tetragonal NiMo8 in I4/mmm, #139 | SG4 | density of states within about 0.2 eV of the Fermi level: 1.080 states/eV per atom
ZnAu5P in P4/mmm | DFT (PBEsol) (remark: doubtful) | density of states within about 0.2 eV of the Fermi level: 0.373 states/eV per atom
monoclinic HfZrTiRuN4 in P2/m, #10, +4.5% biaxial strain in the (001) plane | DFT (PBEsol) | density of states within about 0.2 eV of the Fermi level: 0.742 states/eV per atom | energy relative to the unstrained cell: 49.67 meV/atom | mean in-plane stress, positive in tension: 16.70 GPa
orthorhombic WMoIrCu in Pmm2, #25, at 20 GPa | rSCAN | density of states within about 0.2 eV of the Fermi level: 0.608 states/eV per atom | mean Fermi velocity: 4.493 10⁵ m/s
CsCl-type TiCo | DFT (r2SCAN) | density of states within about 0.2 eV of the Fermi level: 0.615 states/eV per atom | mean Fermi velocity: 4.101 10⁵ m/s | spin polarisation near the Fermi level: 66.20 % | shear modulus (Hill average): 88.00 GPa | Young's modulus (Hill average): 223.0 GPa | elastic constant C11: 274.4 GPa; vs lab value: shear modulus = 54 GPa, Young's modulus = 143 GPa, C11 = 203 GPa (rectangular parallelepiped resonance)
cubic MnNbZn4 in F-43m, #216, on the lattice of TiNbZn4 | vdW-DF | density of states within about 0.2 eV of the Fermi level: 0.572 states/eV per atom | spin polarisation near the Fermi level: 44.58 % | largest spin moment on one atom: 2.828 μB
SnGe2STe2 in P-3m1, at 3 GPa | r2SCAN-L | density of states within about 0.2 eV of the Fermi level: 0.053 states/eV per atom
tetragonal Ca2LuRuO6 in P4/mmm, #123 | vdW-DF2 | density of states within about 0.2 eV of the Fermi level: 0.349 states/eV per atom | largest spin moment on one atom: 1.700 μB
trigonal AlPbSb in P-3m1, #164 | DFT (r2SCAN) | density of states within about 0.2 eV of the Fermi level: 0.161 states/eV per atom
trigonal Ta2MoSiC4 in P3m1, #156 | hybrid DFT (HSE06) | density of states within about 0.2 eV of the Fermi level: 0.364 states/eV per atom
Ga3As2Sb in P-3m1 | SCAN | density of states within about 0.2 eV of the Fermi level: 0.399 states/eV per atom
trigonal CoNi3PtGe in P3m1, #156, on the lattice of CoNi3SiGe | DFT (PBEsol) | density of states within about 0.2 eV of the Fermi level: 1.222 states/eV per atom | spin polarisation near the Fermi level: -46.72 % | largest spin moment on one atom: 0.590 μB
CaInF6 in Fm-3m | DFT (r2SCAN) (remark: doubtful: the average over energy may be far from the value at the Fermi level itself, and can even change the other way) | density of states within about 0.2 eV of the Fermi level: 1.744 states/eV per atom
orthorhombic NiAuSn8 in C222, #21, -1% biaxial strain in the (001) plane | DFT (PBEsol) | density of states within about 0.2 eV of the Fermi level: 0.388 states/eV per atom | mean in-plane stress, positive in tension: -1.510 GPa
rhombohedral Ti3Mo2C2N3 in R3m, #160, at 5 GPa | DFT (PBEsol) | density of states within about 0.2 eV of the Fermi level: 0.474 states/eV per atom
tetragonal RhCo4Ga5 in P4/mmm, #123 | DFT (r2SCAN) | density of states within about 0.2 eV of the Fermi level: 0.404 states/eV per atom | spin polarisation near the Fermi level: 33.85 % | largest spin moment on one atom: 0.625 μB
cubic ZrPt7 in Fm-3m, #225, +3% uniaxial strain along [111], other dimensions held | v2-sregTM | density of states within about 0.2 eV of the Fermi level: 1.007 states/eV per atom
orthorhombic Nb3W2Mo3 in Immm, #71 | DFT (PBEsol) | density of states within about 0.2 eV of the Fermi level: 0.461 states/eV per atom | shear modulus (Hill average): 111.5 GPa | Young's modulus (Hill average): 291.8 GPa | Poisson's ratio (Hill average): 0.308 | longitudinal speed of sound in a polycrystal: 5.785 km/s | transverse speed of sound in a polycrystal: 3.047 km/s
TaV5Rh2 in P-4m2, +1% biaxial strain in the (001) plane | DFT (PBEsol) (remark: doubtful: the average over energy may be far from the value at the Fermi level itself, and can even change the other way) | density of states within about 0.2 eV of the Fermi level: 0.823 states/eV per atom
Ti3Fe4In in P4/mmm | BLYP | density of states within about 0.2 eV of the Fermi level: 0.547 states/eV per atom
tetragonal NpCuSbO in P4/nmm, #129 | DFT (r2SCAN) | density of states within about 0.2 eV of the Fermi level: 0.833 states/eV per atom | spin polarisation near the Fermi level: 72.83 % | largest spin moment on one atom: 3.563 μB
EuPd5 in P6/mmm, on the lattice of EuNi5 | PBEsol+SOC | density of states within about 0.2 eV of the Fermi level: 1.470 states/eV per atom | largest spin moment on one atom: 6.306 μB | largest orbital moment on one atom, in size: 0.773 μB
rhombohedral BaLi2Ga in R-3m, #166 | DFT (r2SCAN) | density of states within about 0.2 eV of the Fermi level: 0.709 states/eV per atom | mean Fermi velocity: 3.888 10⁵ m/s
orthorhombic Ta3Ti2W3 in Immm, #71 | WC | density of states within about 0.2 eV of the Fermi level: 1.083 states/eV per atom